Calculated properties

Crystal	Space group	Case	Method	Remark	Result	measured
InGaSeTe	P3m1	-	DFT-r2SCAN	-	calculated bandgap 0.0 eV	-
GeZr2O6	I4/mmm	-	DFT-PBEsol	-	formation energy -2.7 eV/atom	-
Mg4ZrSnO8	F-43m	-	DFT-r2SCAN	-	atomic volume 11 Å³ per atom	-
Zr2PbSiO8	I-4m2	ε = +2.4% along [001], all other strain components zero	DFT-PBEsol	-	mean nearest-neighbor separation 1.897 Å; shortest Si nearest-neighbour distance 1.669 Å; longest Si bond length in the first coordination shell 1.669 Å	-
TaSi	Cmmm	-	DFT-PBEsol	-	density of states within about 0.2 eV of the Fermi energy 0.405 states/eV per atom; average Fermi velocity 8.426 10⁵ m/s	-
ordered In0.5Ga0.5Sb	F-43m	-	PET-MAD-S 1.6 (machine-learned potential)	-	atomic volume 32 Å³ per atom	-
ordered Mg0.2Hg0.8Te	I-4m2	-	DFT-PBEsol	-	atomic volume 34 Å³ per atom	-
CrFe2	Fmmm	(001) biaxial strain, ε = -0.5%	DFT-PBEsol	-	density of states within about 0.4 eV of the Fermi energy 0.984 states/eV per atom; largest atomic spin magnetic moment 1.982 μB; total energy per atom referenced to zero strain 0.801 meV/atom; ⟨σ∥⟩ (tension positive) -2.377 GPa	-
MgZnGeSe4	C2/m	-	SevenNet-0 (machine-learned potential)	without LO-TO splitting	top zone-centre optical mode 318 cm^-1	-
cobalt aluminide (CoAl)	R-3m	ferromagnetic	DFT-PBE	-	formation energy -0.2 eV/atom	CoAl (CsCl type, Pm-3m): formation enthalpy -26.4 kcal/mol
Pd2Te2SeS	P3m1	P3m1 ordering, 12% unlike pairs	DFT-PBE	-	density of states within about 0.4 eV of the Fermi energy 0.452 states/eV per atom	-
Ti3S5Se	-	sheet	optB88-vdW	doubtful	density of states within about 0.2 eV of the Fermi energy 0.180 states/eV per atom	-
SnSe	P42/mmc	on the lattice of PtSe	DFT (LDA)	-	average Fermi velocity 6.712 10⁵ m/s	-
InB3N2As2	R3m	-	PET-OMat-S (machine-learned potential)	-	wavenumber of the lowest-lying optical phonon at the Brillouin zone centre (negative if imaginary) -47.52 cm^-1	-
magnesium silicide (Mg2Si)	Fm-3m	-	DFT (LDA)	-	atomic volume 21 Å³ per atom	volume 21.22 Å³/atom (diffraction)
Ag2CuIn	P4/mmm	-	DFT (LDA)	-	density of states within about 0.2 eV of the Fermi energy 0.279 states/eV per atom; average Fermi velocity 11.71 10⁵ m/s	-
BaSrF2Cl2	R-3m	-	DFT-PBEsol	-	atomic volume 25 Å³ per atom	-
TiAl	P-6m2	-1.6% biaxial strain in the (11-20) plane	DFT-PBEsol	-	wavenumber of the lowest-lying optical phonon at the Brillouin zone centre (negative if imaginary) 170.2 cm^-1	-
Cd4ZnTe5	Imm2	-4.5% biaxial strain in the (001) plane	HSE06@PBE	-	calculated minimum direct band gap 1.283 eV	unstrained Cd4ZnTe5 (alloy, F-43m): band gap 1.57 eV (300 K, optical transmission cut-on)
boron nitride (BN)	P63/mmc	initially NiAs-type	GW (G₀W₀@PBE)	-	calculated minimum direct band gap 5.796 eV	BN (hexagonal (layered), P63/mmc): smallest direct gap 6.42 eV (film, 300 K, photocurrent excitation spectroscopy)
WMoS2Se2	P3m1	-	GFN1-xTB (tight binding)	doubtful: it relaxed to a cell whose proportions differ from the given one's by over 8%	bulk modulus B 56 GPa	-
ordered Cd0.5Zn0.5S	P3m1	constrained to the CdZnSe2 lattice	DFT-HSE06	-	calculated bandgap 2.2 eV	-
aluminum oxide (Al2O3)	R-3	-	DFT-PBEsol	-	atomic volume 9 Å³ per atom	Al2O3 (R-3c): volume 8.50 Å³/atom (diffraction)
Si7Ge	P-43m	-1.2% biaxial strain in the (001) plane	GLLB-SC	-	calculated bandgap 0.6 eV	-
VCl2I2	Cmmm	-	DFT (LDA)	-	largest atomic spin magnetic moment 1.094 μB	-
CrSe2	P63/mmc	-1% biaxial strain in the (0001) plane	rev-vdW-DF2	-	relative change in the (0001) interplanar spacing 0.550 %	-
RbPb2I5	I4/mcm	-	DFT-PBEsol	-	atomic volume 38 Å³ per atom	-
zincblende copper(I) chloride	-	input structure in space group R3m	RPBE	-	modulus of rigidity (Hill average) 10.59 GPa; VRH-averaged elastic modulus E 29.09 GPa; E − EWZ -1.35 meV/atom; Poisson's ratio (Hill) 0.373; longitudinal wave speed cL in a polycrystal 3.693 km s⁻¹	shear modulus 8.9 GPa, Young's modulus 24.8 GPa, Poisson's ratio 0.396 (zincblende, Hill average from single-crystal stiffnesses, ultrasonic pulse), longitudinal speed of sound 3.512 km/s (zincblende, Hill average from single-crystal stiffnesses, ultrasonic pulse)
GeSb2Se2Te2	-	sheet, +0.75% uniaxial strain along a shortest lattice vector	WC	-	calculated bandgap 0.6 eV	-
ThCr2Si2-type BaPd2As2	I4/mmm	(001) biaxial strain, ε = +2.4%	revPBE	-	density of states within about 0.2 eV of the Fermi energy 0.431 states/eV per atom	-
ZrI4	P2/c	+2.4% uniaxial strain along [100], other dimensions held	PBE+D3(BJ)	-	total energy per atom referenced to zero strain 1.095 meV/atom; uniaxial stress σ (positive in tension) 0.415 GPa	-
Sr2HfMnO6	P4/mmm	[001] axis strained uniaxially by -1%	DFT-PBE	not the ground state	atomic volume 13 Å³ per atom	-